Simulation summary

formula & symmetry & system & theory & remark & result & experimental value \\
\hline
MnN & I4/mmm & O substituting for N, 1 in 16 & HISS & - & largest on-site spin moment 3.752 μB & - \\
Al4Ag6Y & P-6m2 & Cd substituting for Ag (Cd_Ag) (11-fold site), substitution level 1/18 & rev-vdW-DF2 & - & near-Fermi-level density of states (DOS, window half-width ≈ 0.4 eV) 0.308 states/eV per atom & - \\
NiMn2RhSe8 & C2/m & - & DFT-PBEsol & not the ground state & near-Fermi-level density of states (DOS, window half-width ≈ 0.4 eV) 0.486 states/eV per atom; spin polarisation near the Fermi level -2.87 %; largest on-site spin moment 3.246 μB & - \\
C54 titanium disilicide(110) & Fddd & thickness t = 8.2 Å & DFT-PBEsol & - & near-Fermi-level density of states (DOS, window half-width ≈ 0.2 eV) 0.585 states/eV per atom & - \\
magnesium metagermanate ilmenite & - & - & r2SCAN+rVV10 & - & computed widest band gap in the vicinity of the Fermi level 4.885 eV; computed E_LUMO − E_HOMO 4.885 eV & MgGeO3 (Pbca): optical gap = 5.68 eV (polycrystal, 295 K, diffuse reflectance) \\
Pb2CsCl5 & Immm & - & DFT (r2SCAN) & - & hole effective mass (harmonic mean over directions) 1.890 m0 & - \\
Ga4TeSeS2 & Pm & sheet, 3 layers & PET-OMat-S+D3(BJ) (machine-learned potential) & - & cleavage energy E_cl 0.28 J m-2 & - \\
In6NPAs4 & C2 & neutral As vacancy (site 2 of 4), 36-atom cell, from the pure elements & r2SCAN+D4 & - & formation energy E_f 2.61 eV & - \\
delafossite CuScO2 & R-3m & Si substituting for O (Si_O), substitution level 1/14 & r2SCAN+D3(BJ)-ATM & - & ΔE_sub 7.64 eV & - \\
ZrO2 & - & (110) film, about 7 Å thick, with Se for the outermost O & DFT (LDA) & - & conduction band minimum below the vacuum level 4.77 eV & - \\
pyrite-type palladium pernitride & - & vanadium substituting for Pd, substitution level 1/16 & MS0 & doubtful: the moment doesn't fit the electron count, so bands are partly filled on this k-mesh & net magnetic moment of the simulation cell (spin only) 2.816 μB; largest on-site spin moment 2.324 μB & - \\
CuNiCo(110) & P4mm & thickness t = 3.5 Å & optB88-vdW & doubtful: it includes the strain energy of another functional's geometry & surface energy per unit area 2.48 J m-2 & - \\